Calculated properties

rhombohedral C1 Ge4 Hf1 Si4 (space group R3m), at 7.5 GPa by LAK => DOS within ~0.2 eV of E_F 0.413 states/eV per atom
B2 iron monoaluminide by SevenNet-0 (machine-learned potential) => aggregate compressional wave velocity V_P 7.316 km/s, transverse acoustic velocity v_T in polycrystalline form 3.951 km/s, Debye characteristic temperature from elastic data 576.3 K
orthorhombic Hf1 O6 Sr2 Ti1 (space group Amm2) by DFT-LDA => electron band mass 2.01 m0
orthorhombic Fe3 Ni8 Pt1 (space group Pmmm), -1.5% biaxial strain in the (001) plane by DFT (PBEsol) => atomic volume 10.9 Å³/atom
rhombohedral Bi1 Na1 O6 Ru2 (space group R3) by DFT (PBE) => calculated VBM–CBM gap 0.00 eV
Sr2RhO4 (space group I4/mmm), at 3 GPa by r2SCAN meta-GGA => DOS within ~0.2 eV of E_F 0.303 states/eV per atom, spin polarization around the Fermi energy -86.87 %, largest atomic spin magnetic moment 0.705 μB
trigonal Cu1 Mg1 O4 Zn2 (space group P3m1) by DFT (PBEsol) => total magnetic moment per atom 0.06 μ_B/atom
wurtzite InN (space group P63mc) by GFN1-xTB (tight binding) => Hill shear modulus 28.51 GPa, isotropic Young's modulus in the Voigt–Reuss–Hill (VRH) scheme 76.11 GPa, C11 118.5 GPa, C12 56.90 GPa, C13 52.31 GPa, C33 130.5 GPa [experiment: C12 104 GPa (wurtzite, 300 K); InN (P63mc): C11 225 GPa (film, grazing-incidence inelastic x-ray scattering), C13 108 GPa (film, grazing-incidence inelastic x-ray scattering), C33 265 GPa (film, grazing-incidence inelastic x-ray scattering)]
orthorhombic Si2 Ta2 Ti1 Zr1 (space group Amm2), at 9 GPa by r2SCAN meta-GGA => DOS within ~0.2 eV of E_F 0.709 states/eV per atom
Mo1 O6 W1, isolated sheet, -2% uniaxial strain in its plane, at right angles to a shortest lattice vector by DFT (PBE) => lateral strain ε_lat (in-plane) 0.489 %
monoclinic As1 In2 P1 (space group Pm), Pm order with 44% unlike pairs by GFN1-xTB (tight binding) => Debye characteristic temperature from elastic data 212.5 K
monoclinic Ge2 S1 Te1 (space group Pm) by rev-vdW-DF2 => calculated direct band gap 0.415 eV
trigonal Re1 Se3 Te1 Ti1 (space group P3m1), at 6 GPa by vdW-DF => atomic volume 22.4 Å³/atom
cubic iron monoxide (space group Fm-3m), started as R-3m by SCAN => DOS within ~0.2 eV of E_F 0.592 states/eV per atom, avg. Fermi velocity v_F 3.371 10⁵ m/s, spin polarization around the Fermi energy -99.92 %, largest atomic spin magnetic moment 3.678 μB [experiment: ordered moment 4.03 μB (for Fe, for the composition Fe₀.₉₉O, at 8 K, by neutron diffraction, on a powder)]
ScInN2 (space group R-3m) by DFT (PBEsol) => m_h* (harmonic average over directions) 0.400 m0, Hill shear modulus 110.1 GPa, isotropic Young's modulus in the Voigt–Reuss–Hill (VRH) scheme 277.9 GPa, C11 385.2 GPa, C12 112.9 GPa
Pb2GaNbO6 (space group P4/mmm) by MACE-MPA-0 (machine-learned potential) => C44 65.20 GPa, Hill-averaged Poisson ratio 0.301, aggregate compressional wave velocity V_P 5.526 km/s, transverse acoustic velocity v_T in polycrystalline form 2.947 km/s, Debye characteristic temperature from elastic data 414.7 K